Simulation summary

At the DFT-PBEsol level, hexagonal gallium(III) phosphide (-0.75% (0001) biaxial strain) shows a calculated lowest direct bandgap of 1.419 eV. When GaP (P63mc) is measured, the band gap is 2.19 eV (nanostructure, film, 10 K, photoluminescence excitation).

At the PBE+D3(BJ) level, tetragonal WVN₂Se₂ (P4/mmm, tetragonal) (-1.5% (001) biaxial strain) shows an out-of-plane strain normal to (001) of 0.812 %.

According to DFT (LDA), cubic actinium zinc germanide (Ac₂ZnGe) (Fm3̄m, cubic) has a lowest zone-center optical phonon frequency (negative if imaginary) of 94.47 cm^-1.

At the PBE+D3 level, rock-salt strontium selenide shows a static relative permittivity of 11.5. When it is measured, the static permittivity is 8.5.

According to DFT-PBEsol, orthorhombic SbNbO₄ (Pna2₁, orthorhombic) (+1% biaxial strain in (001), no Poisson relaxation) (remark: without LO-TO splitting) has a highest phonon wavenumber at q = 0 (without LO–TO splitting) of 879 cm^-1.

According to PET-OMat-S (machine-learned potential), hexagonal molybdenum mononitride (P6₃/mmc, hexagonal) (+1.6% (0001) biaxial strain) has a V/N of 10.3 A^3/atom. In experiments on unstrained MoN (P63mc), the volume is 10.01 Å³/atom (diffraction).

According to PET-OMat-S (machine-learned potential), CdCuO2 (Pmc21) (remark: doubtful: it relaxed to a cell whose proportions differ from the given one's by over 8%; without LO-TO splitting) has a highest phonon wavenumber at q = 0 (without LO–TO splitting) of 460 cm^-1.

At the PET-OMat-S (machine-learned potential) level, rhombohedral Re-Ni-Pt-Ga compound ReNiPt₄Ga₂ (R3̄m, rhombohedral) (remark: without LO-TO splitting) shows a highest phonon wavenumber at q = 0 (without LO–TO splitting) of 225 cm^-1.

At the MACE-MPA-0 (machine-learned potential) level, TaNbMo2P4 (Amm2) (remark: without LO-TO splitting) shows a highest phonon wavenumber at q = 0 (without LO–TO splitting) of 262 cm^-1.

At the DFT-PBEsol level, MgCdSeTe (Pmm2) shows an effective mass of electrons of 0.12 m₀.

At the WC level, rhombohedral lanthanum iron scandium oxide (La₂FeScO₆) (R3̄, rhombohedral) (uniaxial [0001] strain of -3%) shows an electronic DOS in a window of about ±0.2 eV centered on the Fermi energy of 0.185 states/eV per atom, a DOS spin polarization near EF of -3.39 % and a largest single-site spin moment (m_max) of 3.824 Bohr magnetons.

According to DFT-PBEsol, rhombohedral sodium cadmium phosphide (NaCd₄P₃) (R3̄m, rhombohedral) has a crystallographic density Dx of 5.311 g/cc, a mean NN distance of 2.637 Å, an a of 4.312 Å, a lattice parameter c of 32.94 Å and a mean Na-site bond distance (CN = 12) of 3.236 Å.

According to DFT-PBEsol, orthorhombic cobalt zirconium tin hydride (Co₂ZrSnH₆) (Amm2, orthorhombic) (+0.8% (001) biaxial strain) has a longest H–neighbour distance in the first coordination sphere of 1.742 Å and an out-of-plane strain normal to (001) of -0.769 %.

According to LAK, Ge2SiC (P3m1) has a calculated band gap of 0.00 eV.

According to RPBE, trigonal titanium molybdenum rhenium sulfide (TiMo₂ReS₈) (P3m1, trigonal) has a net magnetization of 0.04 Bohr magnetons per atom.

At the DFT-PBEsol level, α-quartz silicon dioxide (P3₂21, trigonal) (-4.5% (0001) biaxial strain) shows a static relative permittivity of 4.9. In experiments on unstrained SiO2 (quartz, P3121), the static permittivity is 4.58 (single crystal, thickness direction of transducer element).

According to DFT-PBEsol, orthorhombic Sn₂HfSiO₈ (Pmmm, orthorhombic) (-2% (001) biaxial strain) has a V/N of 10.9 A^3/atom.

At the PET-OMat-S (machine-learned potential) level, TiSiO4 (Cmmm) (+0.5% biaxial strain in the (001) plane) shows a strain energy of 0.586 meV atom⁻¹ and an average in-plane stress (tensile positive) of 2.026 GPa.

According to PET-OMat-S+D3(BJ) (machine-learned potential), RbCaBr2I (Pmma) (-2.4% uniaxial strain along [001]) has a strain energy of 1.679 meV atom⁻¹ and a σ_uniaxial (tensile > 0) of -0.560 GPa.

At the DFT-PBEsol level, rhombohedral tungsten molybdenum nitride (W₂MoN₃) (R3, rhombohedral) (+0.8% (0001) biaxial strain) shows an a of 5.063 Å, a lattice parameter c of 18.90 Å, a crystallographic density Dx of 12.01 g/cc, a mean NN distance of 1.978 Å, a minimum first-shell coordination distance d_min of W of 1.974 Å and a longest W–neighbour distance in the first coordination sphere of 2.067 Å.

At the rev-vdW-DF2 level, PtSiCSn (R3m) (at 16 GPa) shows a relative volume variation of -8.636 %.

At the DFT (r2SCAN) level, trigonal HfSiC₂ (P3m1, trigonal) shows a bulk modulus B0 of 174 GPa.

At the WC level, orthorhombic Fe-Ni compound Fe₄Ni (Fmmm, orthorhombic) (+1% (001) biaxial strain) shows an electronic DOS in a window of about ±0.2 eV centered on the Fermi energy of 1.037 states/eV per atom, a DOS spin polarization near EF of -0.97 % and a largest single-site spin moment (m_max) of 2.474 Bohr magnetons.

At the DFT-PBEsol level, monoclinic titanium niobium nitride (TiNbN₂) (C2/m, monoclinic) (-3% (001) biaxial strain) shows an electronic DOS in a window of about ±0.4 eV centered on the Fermi energy of 0.419 states/eV per atom, a strain energy of 32.22 meV atom⁻¹ and an average in-plane stress (tensile positive) of -17.84 GPa.